First-principles data

EAM (force field) run on Co2Ag3Cu11 in P3m1, trigonal, uniaxial strain ε = -0.8% along [0001] finished: energy relative to the unstrained cell = 0.432 meV/atom, uniaxial stress, positive in tension = -1.335 GPa
MACE-MPA-0 (machine-learned potential) run on Sn4Ge9Si3 in Cm, monoclinic, under biaxial strain of -3% in the (100) plane finished: volume = 24.5 Å³/atom
DFT (PBE) run on WGeSi in I4mm, tetragonal finished: density of states within about 0.2 eV of the Fermi level = 0.160 states/eV per atom
DFT (PBEsol) run on TiSiO4 in Cmmm, orthorhombic finished: energy of formation = -2.86 eV/atom
revPBE run on 2H-GaP, applied [0001]–[11-20] shear of +5.4% finished: energy relative to the unstrained cell = 7.957 meV/atom, shear stress = 2.212 GPa
DFT (PBE) run on HfZr4Se10 in R-3m, rhombohedral finished: density = 6.226 g/cm³, mean distance to the nearest neighbour = 2.804 Å, lattice constant a = 4.426 Å, lattice constant c = 62.88 Å, mean distance from the Se site to its 4 nearest neighbours = 2.862 Å
HSEsol run on CaFeO2 in P4/mmm, tetragonal finished: calculated band gap = 0.00 eV
PET-OMat-S (machine-learned potential) run on ScZrMnCo in P4mm, tetragonal finished: bulk modulus = 99 GPa
rVV10 run on PbSiCSn in R3m, rhombohedral finished: energy of formation = 0.21 eV/atom
DFT (PBEsol) run on Mg4SSeTe2 in R3m finished: mean electron mass = 0.20 m_e
Buckingham (force field) run on TiO2 in P3_121, trigonal finished: volume = 21.4 Å³/atom; vs experimental value: TiO2 (P42/mnm): volume = 10.40 Å³/atom (diffraction)
HSE06 hybrid DFT run on Ge3Si5 in P3m1, trigonal, under biaxial strain of -3% in the (0001) plane finished: calculated band gap = 0.65 eV
r2SCAN meta-GGA run on BaTiO3 in I4/m, tetragonal, under biaxial strain of +2% in the (001) plane (remark: doubtful) finished: hole mass (harmonic mean over directions) = 2.513 m_e
DFT (PBE) run on Pb2SSe in P2_1/m, monoclinic, uniaxial strain ε = -2.4% along [001] finished: energy relative to the unstrained cell = 2.536 meV/atom, uniaxial stress, positive in tension = -1.141 GPa
PET-OMat-S (machine-learned potential) run on La4Y2O9 in C2/m, monoclinic, under biaxial strain of -2.25% in the (001) plane finished: energy relative to the unstrained cell = 11.87 meV/atom, mean in-plane stress, positive in tension = -5.571 GPa
PET-MAD-S 1.6 (machine-learned potential) run on BaCaGa2Bi2 in P2/m, monoclinic, uniaxial strain ε = -1.2% along [100] finished: energy relative to the unstrained cell = 0.616 meV/atom, uniaxial stress, positive in tension = -0.523 GPa
DFT (PBEsol) run on L12 Pt3Fe in Pm-3m finished: density = 18.59 g/cm³, mean distance to the nearest neighbour = 2.725 Å, lattice constant a = 3.854 Å, mean distance from the Pt site to its 12 nearest neighbours = 2.725 Å; vs experimental value: density = 18.41 g/cm³ (isoferroplatinum, calculated from X-ray cell), a = 3.871 Å (L1_2)
DFT (PBE) run on Ti3PtSi4 in Pm, monoclinic, uniaxial strain ε = +1.5% along [010] finished: lattice constant a = 4.950 Å, lattice constant b = 3.788 Å, lattice constant c = 6.392 Å, density = 6.251 g/cm³, mean distance to the nearest neighbour = 2.490 Å, shortest distance from Si to its first shell of neighbours = 2.454 Å
DFT (PBE) run on L10-ordered IrMn, (110) plane strained biaxially by +2.4%, remaining dimensions unchanged finished: net moment = 0.00 μB/atom
PBE+D3(BJ) run on ScPS2Te2 in C2, monoclinic finished: energy of formation = -0.60 eV/atom
DFT (PBE) run on TiMo3C4 in C2/m, monoclinic finished: density of states within about 0.2 eV of the Fermi level = 0.441 states/eV per atom
WC run on MoAsF in R3m, rhombohedral finished: calculated band gap = 1.05 eV
DFT (PBEsol) run on perovskite BaZrS3 in Pnma, orthorhombic (remark: doubtful) finished: static permittivity = 27.4; vs experimental value: static permittivity = 80 (distorted perovskite (GdFeO3 type), single crystal, impedance spectroscopy)
PBE+U run on Ba4CrMo2O12 in R-3m finished: lattice constant a = 5.724 Å, lattice constant c = 28.00 Å
HSE06@PBE run on SnPtS4 in P2/m, monoclinic, under biaxial strain of +1% in the (001) plane finished: calculated smallest direct gap = 1.743 eV
PET-OMAD-S (machine-learned potential) run on MgZnO2 in P3m1, trigonal finished: volume = 11.9 Å³/atom
PBE0@PBE run on MoSSe, nanosheet finished: calculated smallest direct gap = 2.874 eV
revPBE run on AgCoO2 in R-3m, rhombohedral, in the unit cell of NaCoO2 finished: shear modulus (Hill average) = 39.93 GPa, Young's modulus (Hill average) = 113.6 GPa, elastic constant C11 = 336.5 GPa, elastic constant C12 = 168.3 GPa, elastic constant C13 = 220.3 GPa, elastic constant C33 = 293.3 GPa
DFT (PBE) run on Al4B4P5As3 in P3m1, trigonal finished: lattice constant a = 3.583 Å, lattice constant c = 24.40 Å, density = 3.249 g/cm³, mean distance to the nearest neighbour = 2.170 Å
WC run on RbGaCuAs2 in P-4m2, tetragonal, at 2 GPa (remark: doubtful) finished: density of states within about 0.2 eV of the Fermi level = 0.198 states/eV per atom
PBE+D3(BJ) run on Zn2BiBr in R3m, rhombohedral (remark: doubtful) finished: mean Fermi velocity = 3.545 10⁵ m/s
DFT (PBEsol) run on Zr3HfO8 in Amm2, orthorhombic, under biaxial strain of -1.5% in the (001) plane finished: energy relative to the unstrained cell = 9.331 meV/atom, mean in-plane stress, positive in tension = -8.964 GPa